Computed values

According to r2SCAN+U, NiWO4 [P2/c] has a calculated a_V (lowest direct gap) of 0.92 eV, a log-log slope of magnetic moment versus volume of 0.09 and a bulk modulus of 173 GPa. In the lab, NiWO4 (P2/c) shows a bulk modulus of 137 GPa (monoclinic wolframite, powder, high-pressure synchrotron XRD).
According to r2SCAN, lanthanum disilicate [C2/m, no. 12] has a calculated a_V (lowest direct gap) of -3.74 eV and a bulk modulus of 113 GPa.
At the r2SCAN level, RbZr2(AsO4)3 [R-3c] shows a calculated a_V (lowest direct gap) of -4.60 eV and a bulk modulus of 100 GPa.
At the r2SCAN+rVV10 level, tin disulfide [R3̄m, no. 166] shows a calculated a_V (lowest direct gap) of 2.21 eV and a bulk modulus of 18.5 GPa. As measured, SnS2 (berndtite, P-3m1) has a bulk modulus of 29 GPa (single crystal, isothermal, linear P-V fit to 5 GPa, static compression).
According to r2SCAN, cobalt dicyanamide [Pnnm, no. 58] has a calculated a_V (lowest direct gap) of -0.57 eV, a log-log slope of magnetic moment versus volume of 0.02 and a bulk modulus of 8.4 GPa.
According to r2SCAN+rVV10, CsCdAuS₂ [Cmme, no. 67] has a calculated a_V (lowest direct gap) of 2.18 eV and a bulk modulus of 25.8 GPa.
At the r2SCAN+U level, ZnSnVF6 [P-31c] shows a calculated a_V (lowest direct gap) of -0.58 eV, a log-log slope of magnetic moment versus volume of 0.01 and a bulk modulus of 70.9 GPa.
At the r2SCAN level, Ga6Cr4Se15 [Cm] shows a calculated a_V (lowest direct gap) of -1.62 eV, a log-log slope of magnetic moment versus volume of 0.50 and a bulk modulus of 45.0 GPa.
At the r2SCAN+U level, BaFeRhO₆ [P312, no. 149] shows a calculated a_V (lowest direct gap) of -1.46 eV, a log-log slope of magnetic moment versus volume of 0.78 and a bulk modulus of 91.2 GPa.
At the r2SCAN level, La₂MoO₆ [C2/c, no. 15] shows a calculated a_V (lowest direct gap) of 1.82 eV and a bulk modulus of 95.4 GPa.
At the r2SCAN+rVV10 level, BiAsSe₃ [P2₁/m, no. 11] shows a calculated a_V (lowest direct gap) of 1.99 eV and a bulk modulus of 16.9 GPa.
According to r2SCAN, Cu₂O(SeO₄) [C2/m, no. 12] has a calculated a_V (lowest direct gap) of -1.18 eV, a log-log slope of magnetic moment versus volume of 0.07 and a bulk modulus of 66.1 GPa.